Simulation summary

At the PBEsol+U level, Zn6SnO8 (Fm-3m) shows a hole effective mass mh* harmonically averaged over directions of 0.827 mₑ, a shear modulus (VRH average) of 64.88 GPa, an E_Hill of 170.5 GPa, an elastic stiffness c11 of 215.3 GPa and an elastic stiffness c12 of 121.0 GPa.
According to AM05, Zr2CO (R-3m) (uniaxially strained by +1% along [0001]) has a DOS near EF (about ±0.2 eV) of 0.296 states/eV per atom, a mean Fermi speed of 6.690 10⁵ m/s, a ΔE vs. the undeformed cell of 0.783 meV per atom and a uniaxial stress (tension positive) of 2.410 GPa.
At the LDA level, GaCoOsHf (F-43m) (remark: without LO-TO splitting) shows a top zone-centre optical mode of 210 1/cm.
According to HISS+SOC, NbRuRhAl (P4mm) has a DOS near EF (about ±0.2 eV) of 0.427 states/eV per atom and a mean Fermi speed of 5.224 10⁵ m/s.
At the WC level, InCaCl3 (Cmcm) (remark: doubtful: it includes the strain energy of another functional's geometry) shows a formation enthalpy of -1.79 eV per atom.
According to MACE-MPA-0 (machine-learned potential), Ga2InAsSb2 (P3m1) (biaxial ε∥ = -1.5%, (10-10) plane) (remark: without LO-TO splitting) has a top zone-centre optical mode of 214 1/cm.
At the HSE06 level, SnSe2 (I-42d) (remark: without LO-TO splitting) shows a top zone-centre optical mode of 247 1/cm.
According to r2SCAN, AgCNS (Pnnm) (biaxial ε∥ = -1.5%, (001) plane) has a ΔE vs. the undeformed cell of 0.893 meV per atom and an average in-plane normal stress (+ tensile, − compressive) of -0.475 GPa.
At the PBEsol level, ZrLi2KCsSe4 (P2) (ε = -3% along [100], all other strain components zero) (remark: without LO-TO splitting) shows a top zone-centre optical mode of 440 1/cm.
At the Hartree-Fock level, CdNaAgSiS4 (I-4) (same cell size and shape as AgCuCdSiS4) (remark: doubtful: it relaxed to a cell whose proportions differ from the given one's by over 8%) shows a min. optical phonon freq. at Γ (imag. as negative) of 51.33 1/cm.
According to HSE06, YInSc2Ga2N6 (Cm) has a bulk modulus B0 of 141 GPa.
According to r2SCAN+D3(BJ), VN2S6 (R3) (+1.5% biaxial strain in the (0001) plane) has a DOS near EF (about ±0.2 eV) of 0.376 states/eV per atom, a ΔE vs. the undeformed cell of 3.675 meV per atom and an average in-plane normal stress (+ tensile, − compressive) of 2.275 GPa.
At the r2SCAN+SOC level, L12 Pt3V (uniaxially strained by -3% along [001]) shows a DOS near EF (about ±0.2 eV) of 0.943 states/eV per atom, a maximum spin magnetic moment on a single atom of 1.679 μ_B and a largest orbital moment magnitude on any atom of 0.054 μ_B. Experimentally, unstrained Pt3V (phase not stated) has an ordered moment of 1 μB (for V, 1.7 K, atomically ordered).
According to r2SCAN, TiS2 (P42/mnm) (at 6 GPa) has a ΔV/V0 of -5.650 %.
According to PBEsol, wurtzite GaP (P63mc) has a V/N of 20.1 Å³/atom. As measured, GaP (F-43m) has a volume of 20.24 Å³/atom (diffraction).
At the WC level, InSc2YN4 (Cmmm) ((001) in-plane biaxial strain of +1%, no out-of-plane cell relaxation) shows a computed band gap Eg of 0.74 eV.
At the r2SCAN+rVV10 level, Ni4Ru (R-3m) shows a V/N of 11.2 Å³/atom.
At the PET-OMat-S (machine-learned potential) level, Na2LaBiTe4 (P2/m) shows a formation enthalpy of -0.97 eV per atom.
At the PET-MAD-S 1.6 (machine-learned potential) level, Al2Mo3Nb3C4 (P3m1) shows a shear modulus (VRH average) of 118.1 GPa, an E_Hill of 294.0 GPa, an elastic stiffness c11 of 323.9 GPa, an elastic stiffness c12 of 106.8 GPa, an elastic stiffness c13 of 133.7 GPa and an elastic stiffness c33 of 333.8 GPa.
According to PBEsol, FeGaLa6O2 (Fm-3m) (remark: not the ground state) has a formation enthalpy of -1.15 eV per atom.
According to G0W0+BSE, TiCdK2O4 (I-4) has an EB of the lowest-lying direct exciton of 0.916 eV, a first bright exciton energy EX of 4.659 eV and a BSE refractive index at 589 nm of 1.855.
At the r2SCAN level, ordered Ga0.5In0.5As0.5Sb0.5 (P3m1) (biaxial ε∥ = +1.5%, (11-20) plane) shows a min. optical phonon freq. at Γ (imag. as negative) of 27.89 1/cm.
According to r2SCANh, Ga3P2Sb (P-4m2) has a computed lowest direct bandgap of 1.236 eV. In experiments on Ga3P2Sb (alloy, F-43m), the band gap is 1.7 eV (film, spectroscopic ellipsometry).
At the HSE06 level, PbSiO4 (Cmmm) shows a computed lowest direct bandgap of 1.683 eV.